DFT results

Compound & Space group & System & Theory & Remark & Result & experimental value \\
\hline
Ga$_3$P$_2$As & P3m1, No. 156 & ε_[0001] = +0.75%, uniaxial & DFT (LDA) & - & mean transverse strain -0.138 % & - \\
BAlN$_2$ & P-4m2, No. 115 & - & DFT (LDA) & - & bulk modulus 280 GPa & - \\
β-quartz silicon(IV) oxide & - & ε_[1-100] = -4.5%, uniaxial & DFT-PBEsol & - & mean transverse strain 1.443 % & - \\
Lu4IrAuAg2 & R-3m & - & PET-OMAD-S (machine-learned potential) & without LO-TO splitting & highest zone-center phonon 123 cm⁻¹ & - \\
SnO & - & sheet, +3% uniaxial strain along a shortest lattice vector & DFT (r2SCAN) & doubtful & electron effective mass 1.02 electron masses & - \\
SrRuO3 & Imma & - & SevenNet-l3i5 (machine-learned potential) & - & volume 12.6 Å³ per atom & SrRuO3 (Pnma): volume 12.08 Å³/atom (diffraction) \\
Ag2Cu2PF & P4mm & at 10 GPa & AM05 & - & calculated band gap 0.00 eV & - \\
Rh$_3$Cu$_3$Al$_2$ & R-3m, No. 166 & - & DFT-PBE & - & density 8.444 g/cm³; mean distance to the nearest neighbour 2.533 Å; lattice constant a 4.254 Å; lattice constant c 20.83 Å; mean distance from the Rh site to its first shell of neighbours 2.756 Å & - \\
Cr$_2$WTa$_3$C$_6$ & P3, No. 143 & - & SevenNet-0 (machine-learned potential) & - & elastic constant C44 54.06 GPa; Poisson's ratio (Hill average) 0.428; longitudinal speed of sound in a polycrystal 5.036 km/s; transverse speed of sound in a polycrystal 1.789 km/s; elastic Debye temperature 271.9 K & - \\
CaZn3O4 & Amm2 & - & mBJ & - & hole mass (harmonic mean over directions) 1.278 m_e & - \\
PbSn$_4$Se$_5$ & I4/mmm, No. 139 & +1.6% equibiaxial strain in (001), other strain components zero & PET-MAD-S 1.6 (machine-learned potential) & - & energy relative to the unstrained cell 5.521 meV/atom; mean in-plane stress, positive in tension 1.892 GPa & - \\
NiIn$_2$SnO$_6$ & P-6m2, No. 187 & - & PET-OMat-S (machine-learned potential) & - & elastic constant C44 57.76 GPa & - \\
Nb3Sb & Pm-3n & -2.4% biaxial strain in the (001) plane & DFT (LDA) & - & volume 17.1 Å³ per atom & unstrained Nb3Sb (Pm-3n): volume 18.19 Å³/atom (diffraction) \\
Ca5Fe4NO13 & Pm & - & PBE+U & - & magnetic moment 0.04 μB per atom & - \\
ordered Ge$_{0.9}$Si$_{0.1}$ & Imm2, No. 44 & - & DFT-PBEsol & doubtful: the gap is so narrow that the bands may be inverted & electron effective mass 0.11 electron masses & - \\
layered perovskite dipotassium manganese tetrafluoride & - & (001)-plane biaxial strain: +0.5% & DFT-PBEsol & - & magnetic moment 0.00 μB per atom & - \\
CaGa$_2$ & P6/mmm, No. 191 & - & PBE+D3 & - & density of states within about 0.2 eV of the Fermi level 0.449 states/eV per atom; mean Fermi velocity 6.916 10⁵ m/s & - \\
As2Sb2SeTe5 & Pm & +0.5% biaxial strain in the (001) plane & HSE06@PBE & doubtful: the k-points may have missed a band edge, or a crossing of bands & calculated smallest direct gap 0.351 eV & - \\
dipalladium silicide & Fm-3m, No. 225 & (001)-plane biaxial strain: +0.5% & BLYP & without LO-TO splitting & highest zone-center phonon 262 cm⁻¹ & - \\
MgNiO$_2$ & R-3m, No. 166 & (0001)-plane biaxial strain: -2.4% & PW91 & - & magnetic moment 0.00 μB per atom & - \\
Cs$_4$HfSnCl$_{12}$ & R-3m, No. 166 & (10-10)-plane biaxial strain: -1.5% & DFT-PBEsol & - & volume 30.1 Å³ per atom & - \\
tetragonal PbTiO3 & P4mm & - & WC & - & calculated band gap 1.63 eV & - \\
Na2CdSnSe4 & C2/m & -2.25% biaxial strain in the (010) plane & DFT (LDA) & - & volume 22.4 Å³ per atom & - \\
MnCo$_7$ & P4/mmm, No. 123 & - & DFT-PBEsol & - & formation energy 0.06 eV per atom & - \\